Simulation summary

crystal; symmetry; system; functional; atomic volume [Å^3/atom]; expt.
CaF₂ (calcium fluoride); Fm-3m, No. 225; -; r2SCAN; 13.5; volume 13.59 Å³/atom (diffraction)
fluorite-type nickel disilicide; -; -; LDA; 12.8; volume 13.17 Å³/atom (diffraction)
MgCdZn₂Te₄; Cm, No. 8; -; optPBE-vdW; 32.7; -
BaCN₂ (barium cyanamide); R-3m, No. 166; -; PBEsol; 20.1; -
TaZr₂C₃; P4/nmm, No. 129; -; r2SCAN; 12.4; -
WMoRu; P4/nmm; -; LDA; 14.8; -
Cd₃BeS₃Te; P3m1, No. 156; -; r2SCAN; 24.9; -
BaTiN₂; P4/nmm, No. 129; -; TPSS; 16.0; -
CsRbSn₂O₃; R-3m, No. 166; at 3 GPa; r²SCAN+rVV10; 22.2; -
BaLaZn3In; P3m1; -; r²SCAN+SOC; 27.2; -
MgYCuAs₂; Cm, No. 8; -; PBEsol; 20.0; -
NaH2N; C2; -; PBEsol; 10.0; NaH2N (Fddd): volume 11.79 Å³/atom (diffraction)
ScZrIn; Cmcm, No. 63; -; PBEsol; 21.8; -
TaNbRu₃Co₃; P4mm, No. 99; -; PBEsol; 13.0; -
Ir₄Cu₃; R3, No. 146; at 5 GPa; optB86b-vdW; 13.2; -
Ca2SSe; R-3m; +1.5% uniaxial strain along [0001]; MS-PBEl; 25.7; -